{"formula": "AgAu2Sn", "sg": "Pmm2", "xc": "WC", "electronic DOS in a window of about ±0.2 eV centered on the Fermi energy [states/eV per atom]": 0.296}
{"formula": "NbTaCSi", "sg": "Pmm2", "case": "on the lattice of NbWCSi", "xc": "LDA", "electronic DOS in a window of about ±0.2 eV centered on the Fermi energy [states/eV per atom]": 0.453, "average vF [10⁵ m/s]": 2.883}
{"formula": "TaSiGeC", "sg": "R3m", "xc": "LAK", "remark": "doubtful: it includes the strain energy of another functional's geometry", "E_f [eV atom⁻¹]": 0.34}
{"formula": "orthorhombic Fe1 Ge2 Ni1", "sg": "Pmc21", "case": "-0.75% equibiaxial strain in (001)", "xc": "PBEsol", "electronic DOS in a window of about ±0.2 eV centered on the Fermi energy [states/eV per atom]": 0.760, "electron spin polarization in an energy window around EF [%]": -55.71, "largest atomic spin magnetic moment [μ_B]": 1.386}
{"formula": "rock-salt ScSb", "sg": "Fm-3m", "xc": "r²SCAN+SOC", "DOS at the Fermi level [states/eV per atom]": 0.139}
{"formula": "C1 Hg1 Se1 Si1", "case": "2D form, strained +1.5% along both in-plane axes", "xc": "PBEsol+SOC", "remark": "doubtful", "electron work function [eV]": 4.37}
{"formula": "trigonal Cd3 Co2 Mg1 O6", "sg": "P31m", "xc": "r2SCAN", "remark": "not the ground state", "net magnetic moment μ [μB/atom]": 0.50}
{"formula": "Cu2NiSn", "sg": "Amm2", "case": "+2.25% uniaxial strain along [100]", "xc": "PBEsol", "maximum first-shell bond length around copper [Å]": 2.880, "strain averaged over the two transverse directions [%]": -0.718}
{"formula": "hcp Ni", "case": "under 4.5 GPa", "xc": "MEAM (force field)", "volume [Å³/atom]": 10.7, "observed": "Ni (Fm-3m) at ambient pressure: volume 10.94 Å³/atom (293 K, diffraction)"}
{"formula": "Al3InSb2As2", "sg": "Pmm2", "xc": "SevenNet-l3i5 (machine-learned potential)", "bulk modulus [GPa]": 53}
{"formula": "orthorhombic Co1 Cu1 Na1 O2", "sg": "Pnma", "xc": "r2SCAN", "net magnetic moment μ [μB/atom]": 0.60}
{"formula": "hexagonal O1 Te2 Y2", "sg": "P-6m2", "case": "-1% strain applied along the [0001] axis", "xc": "AM05", "theoretical energy band gap [eV]": 0.47}